Simulation summary

We ran r²SCAN on PbMgSn2Te4 (Cmmm) and found that its volume is 31 Å³ per atom.

We ran MACE-MPA-0+D3(BJ) (machine-learned potential) on Sr2TeSeV4O16 (C2/m) and found that its volume is 15 Å³ per atom.

We ran GGA-PBEsol on In4NAs3 (P3m1) and found that its volume is 25 Å³ per atom.

When K2NbRuO6 (Fm-3m) is calculated with r²SCAN, the volume is 12 Å³ per atom.

When Nb6AgPd3 (Amm2) is calculated with HSE, the volume is 17 Å³ per atom.

We ran r2SCAN+D3(BJ) on Ga3AlTeSe3 (P3m1) (at 4 GPa) and found that its volume is 24 Å³ per atom.

When Pd7Al (I4/mmm) is calculated with GGA-PBEsol, the volume is 14 Å³ per atom.

When hcp Ru (P6_3/mmc) (+0.8% biaxial strain in the (0001) plane) is calculated with HSE, the volume is 13 Å³ per atom. Measurements on unstrained Ru (P63/mmc) find a volume of 13.55 Å³/atom (diffraction).